We ran optB88-vdW on WMoS₄ (space group P6̄m2, #187) (at 0.5 GPa) and found that its atomic volume is 18.2 A^3/atom.
When Pb₂SSe (space group Imma, #74) is calculated with LDA, the harmonic mean of the directional hole effective masses is 0.114 m_0.
Experiment gives unstrained LaRu3Si2 (P63/m) a volume of 16.55 Å³/atom (diffraction). We ran r²SCAN+SOC on LaRu3Si2 (space group P6/mmm) (+1.5% uniaxial strain along [0001]) (remark: doubtful: it relaxed to a cell whose proportions differ from the given one's by over 8%) and found that its atomic volume is 16.7 A^3/atom.
When Co₂NiRuSi₈ (space group Pmm2, #25) is calculated with GGA-PBEsol, the DOS within ~0.4 eV of E_F is 0.369 states/eV per atom.
When BaCaTi₂O₆ (space group Pmm2, #25) is calculated with MACE-MPA-0 (machine-learned potential) (remark: doubtful: it relaxed to a cell whose proportions differ from the given one's by over 8%), the atomic volume is 13.2 A^3/atom.
We ran r²SCAN on K₂PdH₄ (space group I4/mmm, #139) and found that its DOS within ~0.2 eV of E_F is 0.167 states/eV per atom.
We ran MACE-MPA-0 (machine-learned potential) on TiZr₃O₈ (space group P4̄m2, #115) and found that its formation energy is -3.34 eV per atom.
When Zr3CN2 (space group Immm) (+2.4% shear strain between [001] and [010]) is calculated with GGA-PBEsol, the computed electronic band gap is 0.00 eV.
When CdZn₄Se₅ (space group R3m, #160) (-1.5% biaxial strain in the (0001) plane) is calculated with GGA-PBEsol, the harmonic mean of the directional hole effective masses is 0.286 m_0, the strain-induced change in total energy is 4.216 meV atom⁻¹ and the mean in-plane normal stress in the tension-positive convention is -1.797 GPa.
We ran PET-OMat-S+D3(BJ) (machine-learned potential) on Mo₃WS₈ (space group Imm2, #44) (-1% biaxial strain in the (010) plane) and found that its atomic volume is 17.2 A^3/atom.
We ran LDA on LuSiGeNbO₈ (space group I4̄m2, #119) (remark: doubtful) and found that its formation energy is -2.97 eV per atom.
We ran GGA-PBE on M'-lutetium tantalate (+1% uniaxial strain along [010]) and found that its CBM effective mass is 2.00 m_0.
We ran GGA-PBEsol on Al₅Co₂MnPtNi (space group Pm, #6) and found that its magnetic moment per atom is 0.09 μ_B/atom.
We ran GGA-PBEsol on FeAlN₂O₈ (space group C2, #5) and found that its maximum local spin moment is 3.838 Bohr magnetons.
We ran HSE06@PBE on a sheet of GeSe (+6% biaxial strain in its plane) and found that its ionization energy is 5.62 eV.
When La2PbHfO6 (space group P4/mmm) is calculated with MACE-MPA-0 (machine-learned potential) (remark: without LO-TO splitting), the highest phonon wavenumber at q = 0 (without LO–TO splitting) is 735 cm^-1.
When hexagonal Na3P (space group P63/mmc) is calculated with HSE03, the computed electronic band gap is 0.94 eV.
When a sheet of InGaS2 is calculated with GGA-PBE, the EA is 4.43 eV.
When NbWIr₂O₈ (space group Pm, #6) is calculated with vdW-DF, the formation energy is -1.68 eV per atom.
When Ag₂TaNbO₆ (space group R3, #146) is calculated with GGA-PBEsol, the harmonic mean of the directional hole effective masses is 1.700 m_0.
We ran LDA on a sheet of BiSbSeTe2 (remark: doubtful) and found that its ionization energy is 5.32 eV.
When ZrSiC2 (space group P63mc) is calculated with GGA-PBE, the bulk modulus B_0 is 157 GPa.
We ran GGA-PBE on SnGe (space group P6₃mc, #186) (+1.6% uniaxial strain along [11-20], other dimensions held) and found that its lowest optical-branch frequency at the BZ center (negative for an imaginary mode) is 37.82 cm^-1.
When an atomically thin sheet of VOBrI (on the lattice of NbOBrI) is calculated with GGA-PBE (remark: doubtful), the EA is 4.63 eV.